Computed values

Ba$_2$ZnS$_3$ (C2/m) / r²SCAN / formation energy -1.9 eV/atom
wolframite-type FeNbO$_4$ / r2SCAN+U / formation energy -2.5 eV/atom
KBa$_2$Cu$_3$As$_3$ (P-62m) / r2SCAN+rVV10 / formation energy -0.7 eV/atom
YMnPt (P63/mmc) / r²SCAN / formation energy -0.8 eV/atom
SrTh$_2$I$_6$ (C2/m) / r2SCAN+rVV10 / formation energy -1.4 eV/atom
La$_2$CCl$_2$ (P-3m1) / r2SCAN+rVV10 / formation energy -1.7 eV/atom
Na$_2$Se (P4/nmm), ISPIN = 1 / GGA-PBE / formation energy -1.0 eV/atom [experiment: Na2Se (Fm-3m): formation enthalpy -342 kJ/mol (298 K, thermochemical tables)]
MnWCl$_5$ (C222$_1$) / r2SCAN+U+rVV10 / formation energy -1.2 eV/atom
PbSnS$_2$ (P2$_1$/m) / r²SCAN / formation energy -0.6 eV/atom
K$_2$SrCr$_2$O$_8$ (R-3m) / r²SCAN / formation energy -2.3 eV/atom
K$_4$(CO$_3$)(O$_2$) (P2$_1$) / GGA-PBEsol / formation energy -1.5 eV/atom
Ti$_2$VC$_2$ (C2/c) / r²SCAN / formation energy -0.7 eV/atom
Ba$_2$HgPb (Fm-3m) / r2SCAN+rVV10 / formation energy -0.7 eV/atom
AgAlS2 (R-3m) / HSEsol / formation energy -0.8 eV/atom
Lu3Pd2Ga9 (Immm) / r²SCAN / formation energy -0.6 eV/atom
HfMoO$_4$(TeO$_3$) (P3m1) / r²SCAN / formation energy -2.3 eV/atom
EuB$_2$O$_4$ (Fdd2) / r²SCAN / formation energy -2.9 eV/atom
MnRuF6 (P-1) / r²SCAN / formation energy -2.4 eV/atom
MgPb$_5$ (P4/mcc) / r²SCAN / formation energy 0.0 eV/atom
YAgS$_2$ (P2$_1$2$_1$2$_1$) / r²SCAN / formation energy -1.6 eV/atom
Li$_2$TiGe$_2$O$_7$ (C2/c) / r²SCAN / formation energy -2.3 eV/atom
Li$_2$FeO$_3$ (C2/m) / r2SCAN+U / formation energy -1.8 eV/atom
Li$_3$EuAg$_2$ (P6/mmm) / r²SCAN / formation energy -0.2 eV/atom
CsCuCoS2 (I-4m2) / r2SCAN+rVV10 / formation energy -0.8 eV/atom
(C$_2$N$_2$)(Cl$_2$) (R-3m) / r2SCAN+D4 / formation energy 0.4 eV/atom
Ag2Cu2O3 (I41/amd) / r²SCAN / formation energy -0.5 eV/atom
CrSiB (Cmcm), no spin / r²SCAN / formation energy -0.2 eV/atom
NaLiBeCl$_4$ (I-4) / GGA-PBE / formation energy -1.7 eV/atom
CuAu-ordered Ga2SbAs (P-4m2) / r2SCAN+rVV10 / formation energy -0.3 eV/atom
K$_3$Bi$_2$O$_2$F$_5$ (P4/nmm) / r²SCAN / formation energy -2.4 eV/atom
SrAg (Pnma) / r²SCAN / formation energy -0.3 eV/atom
LiLaEuCd (F-43m) / r²SCAN / formation energy -0.2 eV/atom